Simulation summary

Crystal, Space group, Case, measured, Functional, Remark, Result
Ga2SSe, R3m, "2D form, thickness of 2 layers", -, PBE, doubtful, E_vac − E_CBM 3.48 eV
t-hafnium oxide, -, "N-on-O substitution, 25% N-doped, under -2% (001) epitaxial strain", undoped HfO2 (phase not stated): band gap = 6.0 eV, WC, "doubtful: the moment doesn't fit the electron count, so bands are partly filled on this k-mesh", calculated largest eigenvalue gap in the neighborhood of the Fermi level 2.344 eV; calculated energy gap between occupied and unoccupied states 0.000 eV
NbW, Cmmm, -, -, PET-MAD-S 1.6 (machine-learned potential), -, heat of formation -0.04 eV per atom
Al3In3Se4Te2, -, 2D form, -, PBEsol, -, hole effective mass (harmonic mean over directions) 0.259 m_0
Ge5Si3Sn2, C2, -, -, WC, doubtful: it includes the strain energy of another functional's geometry, heat of formation 0.04 eV per atom
CdHgZnTe3, Imm2, "(100) surface, 9.0 Å film", -, r2SCAN, -, avg. NN distance rNN 2.705 angstrom; height difference between the highest and lowest nuclei in the film 7.413 angstrom; minimum distance between any two atoms 2.599 angstrom
palladium (Pd), -, "neutral N interstitial, 27 atoms per supercell", -, r2SCAN, doubtful, mean density of states in a window of roughly ±0.4 eV centred on EF 1.282 states/eV per atom
ferroelectric lithium niobate, R3c, -, "volume = 10.63 Å³/atom (293 K, diffraction)", LAK, -, V/N 11.0 Å³/atom
Ag3AsCa3Sb2, P-62m, -, -, PET-OMAD-S+D3(BJ) (machine-learned potential), -, heat of formation -0.77 eV per atom
(010) monoclinic sodium hydroxide surface, -, 6.8 Å thick film, -, HSE06@PBE, -, E_vac − E_CBM 1.31 eV
Sb2InP3, P-6m2, "(11-20) surface, 4.7 Å film", -, PBE, -, avg. NN distance rNN 2.593 angstrom; height difference between the highest and lowest nuclei in the film 2.914 angstrom; minimum distance between any two atoms 2.591 angstrom
S3SeSnTa, Pm, "2D form, 1 monolayer", -, r2SCAN+rVV10, doubtful, work function 5.39 eV
(010) NiPdSi2 surface, Pmmn, 8.2 Å thick film, -, r2SCAN, -, mean density of states in a window of roughly ±0.2 eV centred on EF 0.297 states/eV per atom
C2TaV, R-3m, -, -, PBE, -, mean density of states in a window of roughly ±0.4 eV centred on EF 0.439 states/eV per atom
PtSc2Zn, -, "(110) thin film, roughly 9 angstroms thick", -, PW91, -, mean density of states in a window of roughly ±0.2 eV centred on EF 0.772 states/eV per atom
N3NbTa5, Cm, "neutral Ta interstitial, 27 atoms per supercell", -, r2SCAN, -, mean density of states in a window of roughly ±0.4 eV centred on EF 0.397 states/eV per atom
(010) N5Nb3V2 surface, Amm2, 7.1 Å thick film, -, PBEsol, -, surface energy 3.40 J/m^2
P2Te4Ti3Zr, -, 2D form, -, PBEsol, -, unit-cell parameter a 3.631 angstrom; b 6.295 angstrom; vertical distance between the top and bottom atoms 6.418 angstrom
(11-20) HfMoN2 surface, P-6m2, 7.2 Å thick film, -, r2SCAN, doubtful, mean density of states in a window of roughly ±0.2 eV centred on EF 0.329 states/eV per atom
(001) beta-NOTa surface, P2_1/c, 7.7 Å thick film, -, PBE0@PBE, -, E_vac − E_CBM 4.20 eV
Ta2Nb2CN3, C2/m, -, -, MACE-MPA-0 (machine-learned potential), -, heat of formation -0.93 eV per atom
Ge4Hf4Sc3Si4Zr, Cm, -, -, SevenNet-l3i5 (machine-learned potential), -, heat of formation -0.78 eV per atom
Ga3InSe4, P1, -, -, PBE+D3(BJ), -, hole effective mass (harmonic mean over directions) 0.254 m_0
diniobium carbide (Nb2C), P-3m1, "neutral H interstitial, in-plane strain: -1% biaxial, plane: (0001), cell size: 27 atoms, μ_Nb at the Nb-rich limit", -, r2SCAN, -, energy of formation -0.57 eV
beta-AlGaO3, -, -, -, LDA, -, "unit-cell parameter a 11.91 angstrom; b 2.937 angstrom; lattice parameter c 5.680 angstrom; ρ 4.987 g cm⁻³; avg. NN distance rNN 1.832 angstrom; ∠(a, c) of the conventional cell 104.2 deg"
tetratantalum hafnium pentacarbide (HfTa4C5), C2/m, -, -, optB88-vdW, -, mean density of states in a window of roughly ±0.4 eV centred on EF 0.284 states/eV per atom
GeN8Si4Sn, Pm, "neutral Si vacancy defect (site 1 of 4), 28 atoms per supercell", -, r2SCAN, -, total spin magnetic moment of the cell 4 μB; maximum local spin moment 0.800 μB
Al2CTe, R3m, "Cd-on-Al substitution (4-fold site), on 1 of 32 sublattice sites", -, PET-OMat-S (machine-learned potential), -, substitution energy 1.31 eV
CdBiO2Cl, -, "neutral Cd vacancy in a sheet, 20-atom cell, from the pure elements", -, PBEsol+D3, doubtful: it includes the strain energy of another functional's geometry, energy of formation 3.93 eV
(0001) CrSi2-type tantalum digermanide surface, -, 6.7 Å thick film, -, rev-vdW-DF2, doubtful: it includes the strain energy of another functional's geometry, surface energy 2.02 J/m^2
(0001) MoSiSn surface, P3_212, 4.7 Å thick film, -, r2SCAN, -, surface energy 1.15 J/m^2
GeO8Si2Sn, Pm, -, -, PBE, doubtful: it includes the strain energy of another functional's geometry, heat of formation -1.96 eV per atom